First-principles data

[DFT-PBE] hexagonal tantalum nitride (P-6m2), same cell size and shape as VN: average nearest-neighbor distance = 2.064 Å, Ta-site bond length averaged over the 6 nearest neighbours = 2.064 Å
[DFT (LDA)] CdI2-type cobalt(II) bromide: average volume per atom = 21.3 Å³ per atom
[DFT-PBEsol] CuAl2-type FeZr2, shear strain of +3.38% between the [001] and [110] directions: DOS within ~0.2 eV of EF = 1.004 states/eV per atom, total energy per atom referenced to zero strain = 1.675 meV per atom, shearing stress = 0.872 GPa
[DFT (r2SCAN)] LiNi2Sn (Fm-3m), -2% biaxial strain in the (110) plane: average volume per atom = 12.8 Å³ per atom; vs expt.: unstrained LiNi2Sn (Fm-3m): volume 13.25 Å³/atom (diffraction)
[DFT-PBEsol] monoclinic Ge3TiO8 (C2/m): density = 5.628 g/cm³, average nearest-neighbor distance = 1.896 Å, a-axis lattice constant = 8.930 Å, lattice constant b = 5.824 Å, unit-cell edge length c = 4.467 Å, conventional unit-cell parameter β = 90.19 deg
[revPBE] trigonal PdPtRb4C4 (P-3m1), ε_biax = +3% in the (0001) plane: lowest ω_opt(Γ) (< 0 if imaginary) = 33.40 cm⁻¹
[DFT-PBEsol] calcite-type titanium borate: heat of formation = -2.68 eV per atom
[DFT (LDA)] tetragonal Nb2HfCN2 (I4mm): DOS within ~0.2 eV of EF = 0.305 states/eV per atom
[DFT-PBEsol] hexagonal MgLi (P-6m2), same cell size and shape as LiCd: DOS within ~0.2 eV of EF = 0.484 states/eV per atom, average band velocity magnitude at EF = 8.205 10⁵ m/s
[GW (G0W0 from PBE)] Ga2PAs (P3m1): calculated min. direct gap = 1.187 eV; vs expt.: GaP0.5As0.5 (alloy, F-43m): smallest direct gap 2.04 eV (polycrystal, 1e+17 carriers per cm³, 300 K, electroreflectance)
[DFT (LDA)] MgZnSe2 (P3m1): static εr = 8.6
[optB88-vdW] trigonal Ga3InSeS3 (P3m1), uniaxial strain ε = -2% along [0001]: total energy per atom referenced to zero strain = 1.298 meV per atom, applied uniaxial stress (σ > 0 for tension) = -0.893 GPa
[DFT-PBEsol] rhombohedral MnNi6O8 (R-3m) (remark: doubtful: it includes the strain energy of another functional's geometry): heat of formation = -0.91 eV per atom
[DFT-PBE] orthorhombic Mo3VP4 (Pmm2): DOS within ~0.2 eV of EF = 0.560 states/eV per atom
[SevenNet-0+D3(BJ) (machine-learned potential)] rhombohedral Ru4Ge3Si (R3), ε_biax = -0.75% in the (0001) plane: average volume per atom = 13.6 Å³ per atom
[DFT (r2SCAN)] Zn3In2S6 (P3m1) (remark: doubtful: it includes the strain energy of another functional's geometry): heat of formation = -0.83 eV per atom
[rev-vdW-DF2] trigonal PtTiSe4 (P-3m1), (0001) in-plane biaxial strain of +2%, no out-of-plane cell relaxation: DOS within ~0.2 eV of EF = 0.315 states/eV per atom, total energy per atom referenced to zero strain = 8.430 meV per atom, avg. in-plane stress (+ = tension) = 3.107 GPa
[DFT-PBEsol] tetragonal NiRuGe2 (P4/mmm): DOS within ~0.2 eV of EF = 0.500 states/eV per atom, average band velocity magnitude at EF = 4.288 10⁵ m/s, Drude plasma energy ħω_p averaged over directions = 5.309 eV, intraband plasma frequency ωp (E ∥ ab) = 5.656 eV, c-axis Drude plasma frequency = 4.536 eV, product of resistivity and electron mean free path, averaged over directions = 10.87 10⁻¹⁶ Ω m²
[PET-MAD-S 1.6 (machine-learned potential)] Pb2HgS2Se (P3m1): lowest ω_opt(Γ) (< 0 if imaginary) = 41.80 cm⁻¹
[revPBE] cubic niobium carbide (Fm-3m), same cell size and shape as HfC: DOS within ~0.2 eV of EF = 0.434 states/eV per atom, average band velocity magnitude at EF = 7.141 10⁵ m/s
[HSE06@PBE] scheelite-type SrMoO4 (I41/a), +3% uniaxial strain along [001], other dimensions held: calculated min. direct gap = 5.547 eV
[PBE+D3(BJ)] hexagonal Cu4C2N3F3 (P-62m): a-axis lattice constant = 4.697 Å, density = 4.014 g/cm³, average nearest-neighbor distance = 1.576 Å
[DFT-PBE] cubic AlCu2Zr (Fm-3m), same cell size and shape as ZrCu2Cd: average nearest-neighbor distance = 2.773 Å, Al-site bond length averaged over the 8 nearest neighbours = 2.773 Å
[DFT-PBE] tetragonal PbRbI2Br (P4/mmm), at p = 4 GPa: calculated min. direct gap = 0.266 eV